When a (0001) slab of rhombohedral MgCuO3 (R-3, #148) (18.2 Å slab) is calculated with DFT (PBE), the net magnetic moment μ is 0.20 μB per atom.

We ran r2SCAN meta-GGA on a (11-20) slab of hexagonal CoAgCu2 (P-6m2, #187) (5.2 Å slab) and found that its net magnetic moment μ is 0.48 μB per atom.

We ran LDA+U on orthorhombic AsPV2O8 (Amm2, #38) and found that its net magnetic moment μ is 0.33 μB per atom.

When a (110) slab of tetragonal Fe2CoPd (P4/mmm, #123) (3.8 Å slab) is calculated with DFT (PBEsol), the net magnetic moment μ is 2.00 μB per atom.

When monoclinic Mn2Fe3Pt3Ni4 (Pm, #6) is calculated with r2SCAN meta-GGA, the net magnetic moment μ is 1.66 μB per atom.

In experiments on MnB (Pnma), the saturation moment per atom is 0.915 μB (orthorhombic FeB-type, ceramic, 5 K, SQUID magnetic hysteresis). When FeB-type manganese monoboride is calculated with DFT-LDA, the net magnetic moment μ is 0.96 μB per atom.

When a thin film exposing the (0001) face of cobalt (roughly 14 Å in thickness, outermost Co sites occupied by Fe) is calculated with r2SCAN meta-GGA, the net magnetic moment μ is 2.09 μB per atom.

When ZnNiCr4Se8 (F-43m) is calculated with RPBE (remark: doubtful), the net magnetic moment μ is 0.72 μB per atom.

When Na2CuF4 (P21/c) is calculated with vdW-DF-C09, the net magnetic moment μ is 0.14 μB per atom.

We ran PBE+D3(BJ) on InVSe4 (P2/m) and found that its net magnetic moment μ is 0.07 μB per atom.

In the lab, PtCo (CuAu type, P4/mmm) shows a saturation moment per atom of 1 μB (0 K, ordered state). When L11 PtCo is calculated with DFT (PBEsol), the net magnetic moment μ is 1.09 μB per atom.

When a 2D sheet of monoclinic MnC2O6 (P2_1/c, #14) (1L) is calculated with PBE+D3(BJ), the net magnetic moment μ is 0.33 μB per atom.

When orthorhombic LuFe2B2C (Fmmm, #69) is calculated with DFT-LDA, the net magnetic moment μ is 0.48 μB per atom.

In the lab, CoFe (Pm-3m) shows a saturation moment per atom of 2.35 μB (CsCl type (B2), atomically ordered). We ran DFT-LDA on B2 CoFe (Pm-3m) and found that its net magnetic moment μ is 2.23 μB per atom.

We ran RPBE on a 2D sheet of chromium trichloride and found that its net magnetic moment μ is 0.75 μB per atom.

We ran DFT (PBE) on a (100) slab of T′-neodymium cuprate (I4/mmm, #139) (3.9 Å slab) and found that its net magnetic moment μ is 0.86 μB per atom.